First-principles data

At the HSE06@PBE level, KLaZr2O6 (I-42m) (+1.2% (001) biaxial strain) shows a theoretical E_g^dir of 5.501 eV.
According to SevenNet-0 (machine-learned potential), GeSi2 (P-3m1) ((0001) biaxial strain, ε_∥ = +2%, ε_⊥ = 0) (remark: without LO-TO splitting) has an ω_max(Γ) of 386 cm-1.
According to PBE, TiSnO4 (Cmmm) has a volumetric mass density of 5.477 g/cc, an average nearest-neighbor distance ⟨d_NN⟩ of 2.001 angstrom, a cell parameter a of 6.705 angstrom, a unit-cell parameter b of 6.730 angstrom, a unit-cell parameter c of 3.098 angstrom and a mean Ti-site bond distance (CN = 6) of 1.989 angstrom.
According to PET-MAD-S 1.6 (machine-learned potential), ordered Sn0.375Ge0.625 (Cm) has an E_f of 0.1 eV/atom.
At the LDA level, wurtzite InSb (P63mc) (shear strain of +0.75% between the [1-100] and [11-20] directions) shows a theoretical bandgap energy of 0.0 eV. In experiments on unstrained InSb (ZnS type, F-43m), the band gap is 0.17 eV (298 K).
At the LDA level, AlGaO3 (R3c) (+3.6% (0001) biaxial strain) shows a theoretical E_g^dir of 3.450 eV. Measurements on AlGaO3 (alloy, R-3c) find a band gap of 6.45 eV (film, XPS energy-loss onset).
At the PBEsol level, CeAlSn (I41md) (-2.4% (001) biaxial strain) shows a spin polarisation in the vicinity of the Fermi level of 79.51 %, a largest atomic spin magnetic moment of 0.729 μB, a strain energy of 9.839 meV atom⁻¹ and a mean in-plane stress σ_∥ (positive = tensile) of -2.774 GPa.
According to PBEsol, Ca2PbTiO6 (I4/m) has an atomic volume of 12 Å³ per atom.
According to PET-OMAD-S (machine-learned potential), ordered In0.5Al0.5N (P-6m2) has an E_f of -0.4 eV/atom.
At the WC level, WC-type MoP (-1.6% (0001) biaxial strain) shows a density of states within about 0.2 eV of the Fermi energy of 0.358 states/eV per atom, an average Fermi velocity of 6.670 10⁵ m/s, a strain energy of 8.721 meV atom⁻¹ and a mean in-plane stress σ_∥ (positive = tensile) of -6.421 GPa.
At the r2SCAN level, 3C-GaP (+1% [110] uniaxial strain) (remark: without LO-TO splitting) shows an ω_max(Γ) of 362 cm-1. In the lab, unstrained GaP (F-43m) shows a highest zone-centre phonon of 364.2 cm⁻¹ (far-infrared ellipsometry).
At the PET-OMat-S (machine-learned potential) level, Ta2W3CN4 (P3m1) shows an elastic stiffness c44 of 153.1 GPa, a Voigt-Reuss-Hill Poisson ratio ν_VRH of 0.273, a longitudinal acoustic velocity (polycrystalline average) of 6.244 km/s, a speed of sound (shear waves, polycrystal) of 3.488 km/s and a Θ_D (elastic) of 524.9 K.